## wurtzite BN
rVV10 results
cell volume per atom: 6.0 A^3/atom
experiment: BN (F-43m): volume 5.91 Å³/atom (diffraction)

## wurtzite-stannite ZnAg2SiS4, +2% (001) biaxial strain
PBEsol+D3 results
E_strain: 5.671 meV per atom
average of the two in-plane principal stresses (tension taken as positive): 2.280 GPa

## Ta5VSe4 in Cmmm
DFT-LDA results
remark: doubtful
DOS near EF (about ±0.4 eV): 0.547 states/eV per atom

## Co2ZrP2 in P-3m1
WC results
remark: without LO-TO splitting
maximum zone-center phonon frequency (no LO-TO splitting): 421 1/cm

## Cu4SrBa in P6/mmm
HSE12 results
computed band-gap energy: 0.00 eV

## Ni3Co in R-3m
PET-OMat-S (machine-learned potential) results
remark: without LO-TO splitting
maximum zone-center phonon frequency (no LO-TO splitting): 295 1/cm

## Pb6SiO8 in F-43m
WC results
cell volume per atom: 19.6 A^3/atom

## W2PtCoP4 in P-3m1
OFR2 results
DOS near EF (about ±0.2 eV): 0.314 states/eV per atom

## ZnBeTe2 in P-4m2, -0.75% uniaxial strain parallel to [001]
DFT-LDA results
computed direct gap Eg,dir: 2.004 eV

## LaMg2As2 in P-3m1
SevenNet-l3i5 (machine-learned potential) results
B0: 58 GPa

## Zn2CdCaS4 in Amm2
vdW-DF2 results
electron effective mass: 0.15 m_e

## ZnSr2O2ClBr in I4mm
DFT (PBEsol) results
computed direct gap Eg,dir: 3.346 eV

## In2AlAs2Bi in Cm
PBEsol0 results
remark: doubtful: the run may have ended in a false, metastable or unconverged electronic or spin state
computed band-gap energy: 0.19 eV

## CuAuF6 in R-3
DFT-LDA results
enthalpy of formation: -1.27 eV atom⁻¹

## Mg7SrO8 in P3m1
DFT (PBEsol) results
total (electronic + ionic) dielectric constant: 6.6

## GeSi2 in Imma, -1% uniaxial strain parallel to [010]
PET-OMat-S (machine-learned potential) results
directionally averaged lattice thermal conductivity κL at 300 K: 49.96 W/(m·K)
mean κ_lat of the monoisotopic crystal at T = 300 K: 55.74 W/(m·K)

## AuZnRbS2 in Cmme
DFT (PBEsol) results
total (electronic + ionic) dielectric constant: 11.6

## SnAgTi in F-43m
hybrid DFT (HSE06) results
remark: not the ground state
softest optical mode frequency at q = 0 (negative if unstable): 173.3 1/cm

## AuAg2 in I4/mmm, +2% (001) biaxial strain
DFT-LDA results
DOS near EF (about ±0.2 eV): 0.277 states/eV per atom
Fermi-surface average of vF: 11.81 10⁵ m/s

## CuNiP2 in P-3m1
DFT-LDA results
DOS near EF (about ±0.2 eV): 0.343 states/eV per atom
Fermi-surface average of vF: 6.565 10⁵ m/s

## SnAg3KSe4 in P-43m
DFT (PBEsol) results
remark: doubtful
mean high-frequency relative permittivity: 5.777
static refractive index n(0) averaged over directions: 2.404

## Bi2Pd8PtNi in C2/m
optB86b-vdW results
cell volume per atom: 16.1 A^3/atom

## WFePb2O6 in Fm-3m, lattice fixed to that of Ba2FeWO6
PET-OMat-S (machine-learned potential) results
softest optical mode frequency at q = 0 (negative if unstable): -133.8 1/cm

## PtRuZrSc in F-43m
DFT-LDA results
cell volume per atom: 16.6 A^3/atom

## PbInSb2 in R-3m
PET-OMat-S (machine-learned potential) results
enthalpy of formation: 0.04 eV atom⁻¹

## BaSrO2 in P4/mmm
hybrid DFT (HSE06) results
computed band-gap energy: 3.57 eV

## ZnCd2SeTe2 in I-4m2, shear strain of +1.2% between the [001] and [100] directions
hybrid DFT (HSE06) results
computed band-gap energy: 1.47 eV

## Sn2Sc6C in Fm-3m
HSE12 results
remark: without LO-TO splitting
maximum zone-center phonon frequency (no LO-TO splitting): 513 1/cm

## AlTi2C in R-3m, (11-20) biaxial strain, ε∥ = -1.5%, ε⊥ = 0
PET-OMat-S (machine-learned potential) results
softest optical mode frequency at q = 0 (negative if unstable): 188.6 1/cm

## V3Ge in P4/mmm
DFT (PBEsol) results
cell volume per atom: 13.0 A^3/atom
experiment: V3Ge (Pm-3n): volume 13.69 Å³/atom (diffraction)

## Hg2AgBSe4 in I-4, -0.8% (001) biaxial strain
mBJ results
computed band-gap energy: 0.66 eV

## NbGaO4 in I-4
TASK results
computed direct gap Eg,dir: 6.493 eV